Computed values

Q: What does r²SCAN+rVV10 give for Sr3Ca6SiSb2N2 [P-3m1, trigonal]?
A: The magnetic moment per atom is 0.00 μB per atom.

Task: estimate the r²SCAN result for magnesium nickel oxide (Mg5Ni3O8) [I4/mmm, tetragonal] (remark: the magnetic order is undecided).
Answer: magnetic moment per atom 0.12 μB per atom

Q: What does r²SCAN give for Th2COSe [P3m1, trigonal]?
A: The magnetic moment per atom is 0.00 μB per atom.

Q: What does r²SCAN give for PrAuSbAs [P4/nmm, tetragonal] (remark: 4f moments left out)?
A: The magnetic moment per atom is 0.00 μB per atom.

Task: estimate the r²SCAN+rVV10 result for scandium vanadium tungsten oxide (ScVWO7) [P-1, triclinic].
Answer: magnetic moment per atom 0.00 μB per atom

Task: estimate the r²SCAN result for tin germanide (SnGe) [C2/m, monoclinic].
Answer: magnetic moment per atom 0.00 μB per atom

Task: estimate the r²SCAN result for YCrC2 [P63/mmc].
Answer: magnetic moment per atom 0.00 μB per atom

Q: What does r²SCAN give for Co13Pt3 [Imm2]?
A: The magnetic moment per atom is 1.58 μB per atom.

Task: estimate the revTPSS result for TaNiB [Pnma].
Answer: magnetic moment per atom 0.00 μB per atom

Q: What does r²SCAN give for ScZn2Ge3 [I4/mmm]?
A: The magnetic moment per atom is 0.00 μB per atom.

Task: estimate the LDA result for the Fe-Pd-Al compound FePd2Al3 [P-3m1, trigonal].
Answer: magnetic moment per atom 0.00 μB per atom

Q: What does r²SCAN+U give for CuFeO2 (copper(I) ferrite) [I-42d, tetragonal]?
A: The magnetic moment per atom is 0.00 μB per atom.
As measured, CuFeO2 (delafossite, rhombohedral, R-3m) has a saturation moment per atom of 1.25 μB (powder, in a saturating field, 8 K, pulsed-field magnetization).

Q: What does r²SCAN+rVV10 give for TiSn3O5 [P21/c]?
A: The magnetic moment per atom is 0.00 μB per atom.

Q: What does r²SCAN+rVV10 give for LaMgInTe4 [I-4]?
A: The magnetic moment per atom is 0.00 μB per atom.

Task: estimate the r²SCAN+U+rVV10 result for TiF4 (titanium(IV) fluoride) [I4/mmm, tetragonal].
Answer: magnetic moment per atom 0.00 μB per atom

Q: What does HSE06 give for V2SiO6 [P42/mnm]?
A: The magnetic moment per atom is 0.00 μB per atom.